First-principles data

[r2SCAN+D3(BJ)] TaS2, two-dimensional (2D) nanosheet, two layers, parallel, S over a deeper S: E_vac − EF = 5.12 eV
[DFT (PBEsol)] InBAl2Sb2AsP in Pm, 2 + 2 superlattice: P–neighbour distance averaged over the 4 closest atoms = 2.389 Å, As–neighbour distance averaged over the 4 closest atoms = 2.466 Å
[vdW-DF-cx] PdBrCl in P3m1, no. 156, 3 + 3 superlattice: cell volume per atom = 21.7 Å³ per atom
[HSE03] Sb2SSeTe, two-dimensional (2D) nanosheet: computed minimum direct band gap = 1.294 eV
[MACE-MPA-0 (machine-learned potential)] FeNiB2 in Pmn21, no. 31: E_f = -0.29 eV atom⁻¹
[PET-MAD-S 1.6 (machine-learned potential)] AlGaNP in Pm, no. 6, 1 + 1 superlattice: B0 = 115 GPa
[revPBE+D3] Na6BiP in P-6m2, 3 + 3 superlattice (remark: doubtful: it includes the strain energy of another functional's geometry): E_f = -0.34 eV atom⁻¹
[PET-OMat-S (machine-learned potential)] Eu4SeSTe2 in P4/mmm, no. 123, 1 + 1 superlattice: cell volume per atom = 31.4 Å³ per atom
[DFT (PBE)] SnTiSe4 in I-4: density ρ = 4.171 g/cc, average nearest-neighbour interatomic distance = 2.442 Å, unit-cell parameter a = 6.019 Å, c-axis length = 10.60 Å, Ti–neighbour distance averaged over the 4 closest atoms = 2.414 Å
[DFT (PBEsol)] Hf2PdZn in P4/mmm, no. 123: E_f = -0.42 eV atom⁻¹
[DFT (PBEsol)] HfTiPd2Cd2Zn2 in Pmm2, no. 25, 1 + 1 superlattice: Hf–neighbour distance averaged over the 12 closest atoms = 2.928 Å
[PET-OMAD-S (machine-learned potential)] GeBiSbSe4, two-dimensional (2D) nanosheet (remark: doubtful: it includes the strain energy of another functional's geometry): E_f = -0.26 eV atom⁻¹
[WC] MnFeNi in I4mm, no. 107 (remark: not the ground state; doubtful: the run may have ended in a false, metastable or unconverged electronic or spin state): net magnetic moment μ = 1.21 μB/atom
[DFT (PBE)] HfTiCN in Pm, no. 6, 2 + 2 superlattice: E_f = -1.34 eV atom⁻¹
[DFT (PBEsol)] NaLiAs2Se4 in Cm, no. 8, 2 + 2 superlattice: density ρ = 4.578 g/cc, average nearest-neighbour interatomic distance = 2.471 Å, unit-cell parameter a = 5.588 Å, cell parameter along the b axis = 5.482 Å, c-axis length = 23.53 Å, β (conventional cell) = 93.79 degrees
[MACE-MPA-0+D3(BJ) (machine-learned potential)] NaLiTe in P4/nmm, no. 129: cell volume per atom = 23.4 Å³ per atom; vs experiment: NaLiTe (Pnma): volume 25.07 Å³/atom (diffraction)
[r2SCAN meta-GGA] In2Al2PNSb2 in P3m1, 1 + 1 superlattice: average DOS within approximately ±0.4 eV of the Fermi level = 0.124 states/eV per atom
[r2SCAN meta-GGA] CoPt2Cu3 in P3m1, no. 156: net magnetic moment μ = 0.35 μB/atom
[DFT-LDA] SbAsSSeI2 in Pm, no. 6, 1 + 1 superlattice: electron band mass = 0.27 mₑ
[PBE+D3(BJ)] Bi2S3, two-dimensional (2D) nanosheet, two layers, parallel, S over Bi: ionization potential (IP) = 6.11 eV
[HSE06 hybrid DFT] PbSe, two-dimensional (2D) nanosheet, two layers, parallel, Pb over Se: computed minimum direct band gap = 1.028 eV
[PBE+D3(BJ)] Hf2N2IBr, sheet, two layers, parallel, I over Hf (remark: doubtful): ionization potential (IP) = 5.34 eV
[GW (G₀W₀@PBEsol)] InGaAl2P4 in P-4m2, no. 115, 1 + 1 superlattice: computed band gap = 2.21 eV
[PET-OMat-S (machine-learned potential)] Cs2IBr in P4/mmm, 1 + 1 superlattice: B0 = 11 GPa